[DFT (r2SCAN)] cubic perovskite BaNbO3 [Pm-3m], Rh substituting for Nb, 1 in 7: substitutional energy = 4.8 eV
[MS0] BaAg2Sb2 (110) [P4/nmm, tetragonal], 7.2 Å thick film: electronic density of states near the Fermi level (within about 0.2 eV) = 0.547 states/eV per atom
[DFT (PBEsol)] YZn3 (001) [Pnma, orthorhombic], 14.9 Å thick film: workfunction = 3.3 eV
[DFT (PBEsol)] Rh4Co (110) [I4/m, tetragonal], 8.3 Å thick film: workfunction = 4.8 eV
[DD-RSH-CAM] orthorhombic MgSiN2: theoretical widest band gap in the vicinity of the Fermi level = 6.529 eV, theoretical E_gap (HOMO-LUMO) = 6.529 eV; vs measured: band gap = 5.6 eV (wurtzite-type superstructure, orthorhombic, powder, X-ray absorption and emission spectroscopy)
[DFT (r2SCAN)] Ba2CoAgN [P4/mmm, tetragonal], B replacing N (B_N), 1-in-6 replacement: electronic density of states near the Fermi level (within about 0.4 eV) = 0.521 states/eV per atom
[DFT (r2SCAN)] LiCrGe2O6 [C2/c], (010) surface, 8.5 Å film: EA = 4.0 eV
[DFT (r2SCAN)] TaW3N4 [C2]: formation energy = -0.5 eV atom⁻¹
[hybrid DFT (HSE06)] Ta3Zn2N (001) [P4132, cubic], 3.5 Å thick film: theoretical energy gap = 0.0 eV
[mBEEF] Ge4S2SeTe (010) [P21/m, monoclinic], 9.8 Å thick film (remark: doubtful: it includes the strain energy of another functional's geometry): E_surf = 0.1 J/m^2
[HISS] Ag2SnSe2Te (010) [Cmc21, orthorhombic], 3.8 Å thick film: theoretical energy gap = 2.1 eV
[optB88-vdW] Ba4MgIn [P4/mmm, tetragonal], neutral Ba vacancy defect (v_Ba) (4-fold site), relative to the pure elements, supercell of 24 atoms (remark: doubtful: it includes the strain energy of another functional's geometry): formation enthalpy = 1.5 eV
[DFT (PBEsol)] H6AlO4Br [C2/c, monoclinic], Te replacing Br (Te_Br), 1-in-4 replacement: substitutional energy = 3.2 eV
[DFT (r2SCAN)] Y3AuAl3Si2 (10-10) [P-62m, hexagonal], 12.0 Å thick film: electronic density of states near the Fermi level (within about 0.2 eV) = 0.408 states/eV per atom
[MS2] MgZn4O5 [R3m, rhombohedral] (remark: doubtful: it includes the strain energy of another functional's geometry): formation energy = -1.7 eV atom⁻¹
[DD-r²SCANH] AgAlS2 [P3m1, trigonal], Sb replacing Ag (Sb_Ag), 1-in-9 replacement (remark: doubtful): theoretical widest band gap in the vicinity of the Fermi level = 1.030 eV; vs measured: undoped AgAlS2 (I-42d): band gap = 3.13 eV (single crystal, room-temperature gap)
[DFT (r2SCAN)] Sc2InGaN4 [Pmmm, orthorhombic], O replacing N (O_N) (next to 2 In and 4 Sc), 1-in-16 replacement: theoretical widest band gap in the vicinity of the Fermi level = 0.676 eV, theoretical E_gap (HOMO-LUMO) = 0.000 eV
[hybrid DFT (HSE06)] Rb4KI5 [Immm, orthorhombic]: unit cell dimension a = 5.219 Å, lattice constant b = 7.395 Å, c = 26.12 Å
[PET-OMat-S (machine-learned potential)] TaMoSi (010) [Ima2, orthorhombic], 12.0 Å thick film: E_surf = 2.8 J/m^2
[DFT (PBEsol)] Cs2InCl5 [I4mm, tetragonal]: formation energy = -1.7 eV atom⁻¹
[DFT (PBEsol)] InGa6AlN8 [F-43m, cubic], neutral N vacancy defect (v_N) (next to 3 Ga and 1 In), relative to the pure elements, supercell of 32 atoms: formation enthalpy = 2.6 eV
[PBEsol+DMFT] stannite-type Cu2CdSnSe4, Mn replacing Sn (Mn_Sn), 1-in-4 replacement: max. long-lived d moment (PM state) = 4.608 μ_B, largest instantaneous d-shell magnetic moment = 4.657 μ_B
[DFT (r2SCAN)] Ga6P2As3Sb [Pmm2], neutral As vacancy (site 2 of 2), 24-atom cell: average outward breathing displacement of the defect's nearest neighbours = -0.244 Å, largest atomic shift in the host crystal = 0.962 Å
[DFT (r2SCAN)] RhPt (100) [P4/nmm, tetragonal], 10.9 Å thick film: E_surf = 2.4 J/m^2
[HSE12s] Au2In6Sn [P-3m1, trigonal] (remark: doubtful): electronic density of states near the Fermi level (within about 0.4 eV) = 0.279 states/eV per atom
[DFT (PBEsol)] Au5Cu4Al [P4/mmm, tetragonal]: electronic density of states near the Fermi level (within about 0.4 eV) = 0.292 states/eV per atom
[AM05] Ba2GaAl4Si3 [P-4m2, tetragonal] (remark: doubtful): electronic density of states near the Fermi level (within about 0.4 eV) = 0.352 states/eV per atom
[DFT (PBEsol)] Cd4HgS4Se [Cm] (remark: without LO-TO splitting): highest-frequency Γ mode without LO–TO splitting = 290 cm^-1
[DFT (r2SCAN)] WIr2Rh [Amm2], neutral W vacancy (site 1 of 2), 32-atom cell: electronic density of states near the Fermi level (within about 0.4 eV) = 0.573 states/eV per atom
[DFT (r2SCAN)] Fe4Co3Mn [Pmmm, orthorhombic]: unit cell dimension a = 2.833 Å, lattice constant b = 4.057 Å, c = 8.109 Å, mass per unit volume = 8.110 g/cm3, mean distance to the closest neighbouring atom = 2.453 Å, average nearest-neighbor distance around Mn (CN = 14) = 2.653 Å
[WC] Ru5Rh7 [P2/m, monoclinic]: electronic density of states near the Fermi level (within about 0.4 eV) = 1.077 states/eV per atom
[DFT (r2SCAN)] ZrAuCu [P-6m2], Cd substituting for Cu, 1 in 12: substitutional energy = 0.1 eV